First-principles data

α-SrSiO3 (space group C2/c) / r2SCAN / net spin moment: 0.0 μB/atom
PoO₂ (polonium dioxide) (space group #225) / HSE06 / calculated band gap E_g: 2.6 eV
PbLa₂O₂ (space group #139) / r2SCAN / bulk elastic modulus: 54 GPa
La₂NiCu₃ (space group #44) / r2SCAN / E_f: -0.2 eV atom⁻¹
Co₄H (space group #164) / r2SCAN / shear elastic modulus: 102 GPa / elastic modulus (E): 264 GPa
LuAlO3 (space group Pnma) / HSE06 / net spin moment: 0.0 μB/atom
ZnBeTe2 (space group P-4m2) / HSE06 / calculated band gap E_g: 2.5 eV
alpha-RbN3 (space group I4/mcm), (112) surface / r2SCAN+rVV10 / specific surface energy: 0.3 J/m2
Ti₆SiN₄ (space group #194) / r2SCAN / cell volume per atom: 11 Å³ per atom
orthorhombic barium disilicide / r2SCAN+rVV10 / net spin moment: 0.0 μB/atom
Ru3Al2Si (space group Cmmm) / isotropic Eliashberg theory in r2SCAN / isotropic Eliashberg T_c (r2SCAN): 0.0 K
Zn₅TeSe₄ (space group #82) / a fit to the RPA's screening (on r2SCAN's bands) / range-separation parameter of the model dielectric function: 1.21 Å⁻¹
Ba₂ZnSi₂O₇ (space group #15) / derived from the RPA on the volume (on r2SCAN's orbitals) / density (RPA): 4.71 g/cm^3; vs measured: Ba2ZnSi2O7 (C2/c): density 4.75 g/cm³ (Eu-doped)
Mg₂ZnP₂ (space group #73) / r2SCAN / E_f: -0.6 eV atom⁻¹
BaCa₂As₂ (space group #164) / r2SCAN+rVV10 / D_calc: 3.75 g/cm^3 / energy relative to competing phases: -34 meV atom⁻¹ / cohesive energy of the solid: 3.97 eV atom⁻¹
CaNbO3 (space group Pnma), (012) surface / PBEsol / work function: 3.0 eV
LaV3O9 (space group C2221) / r2SCAN / cell volume per atom: 16 Å³ per atom
Ag₂Al₅ (space group #166) / r2SCAN / D_calc: 5.10 g/cm^3 / energy relative to competing phases: 13 meV atom⁻¹ / cohesive energy of the solid: 3.40 eV atom⁻¹ / electronic DOS g(E_F): 0.35 per eV per atom
Zr₃Si₂ (space group #127) / revTPSS / D_calc: 5.97 g/cm^3 / electronic DOS g(E_F): 0.80 per eV per atom; vs measured: density 5.9 g/cm³ (tetragonal, theoretical density)
Fe2WO6 (space group Pbcn) / r2SCAN+U / E_f: -1.9 eV atom⁻¹
Mn₇F₁₆ (space group #148), double counting: fixed, bands: pbesol, kelvin: 600 / PBEsol+DMFT at 600 K with a fixed double counting, paramagnetic / paramagnetic DMFT band gap: 2.39 eV / largest dynamically screened local magnetic moment along a single axis in the paramagnetic phase (DMFT): 4.90 μB / largest instantaneous local magnetic moment along one axis from DMFT: 4.91 μB
Mg₂O(SO₄) (space group #12) / HSE06 / calculated min. direct gap: 6.51 eV
Ca₃SiBr₂ (space group #71) / r2SCAN / net spin moment: 0.0 μB/atom
Co₂(AsO₄)Cl (space group #11) / PBEsol / cell volume per atom: 13 Å³ per atom; vs measured: volume 13.98 Å³/atom (diffraction)